{"compound": "HgZn₂SSe₂", "space_group": "I4̄m2", "method": "PBEsol", "remark": "without LO-TO splitting", "maximum zone-center phonon frequency (no LO-TO splitting) [cm⁻¹]": 279}
{"compound": "NiIr₃", "space_group": "P4/mmm", "method": "LDA", "remark": "without LO-TO splitting", "maximum zone-center phonon frequency (no LO-TO splitting) [cm⁻¹]": 258}
{"compound": "cubic magnesium stannide", "system": "under an applied pressure of 1 GPa", "method": "PET-OMAD-S (machine-learned potential)", "remark": "without LO-TO splitting", "maximum zone-center phonon frequency (no LO-TO splitting) [cm⁻¹]": 216, "measured": "Mg2Sn (antifluorite, Fm-3m) at ambient pressure: highest zone-centre phonon 221 cm⁻¹ (ceramic, 300 K, Raman spectroscopy)"}
{"compound": "fluorite-type lanthanum dihydride", "space_group": "Fm3̄m", "system": "+0.5% equibiaxial strain in (001)", "method": "PET-MAD-S 1.6 (machine-learned potential)", "remark": "without LO-TO splitting", "maximum zone-center phonon frequency (no LO-TO splitting) [cm⁻¹]": 952}